| formula | space group | theory | result | experiment |
|---|---|---|---|---|
| B1 scandium monosulfide | - | r2SCAN | energy above competing phases 16 meV/atom; states at Fermi level 0.51 per eV per atom | - |
| GaPt<sub>2</sub>Li(110) surface | Fm-3m, No. 225 | PBE | surface energy 1.0 J/m2 | - |
| PdRb<sub>2</sub>F<sub>4</sub> | C2/m, No. 12 | r²SCAN+rVV10 | volume 19 Å³/atom | - |
| antiperovskite InSc<sub>3</sub>N | Pm-3m, No. 221 | r²SCAN+rVV10 | volume 18 Å³/atom | volume 17.60 Å³/atom (diffraction) |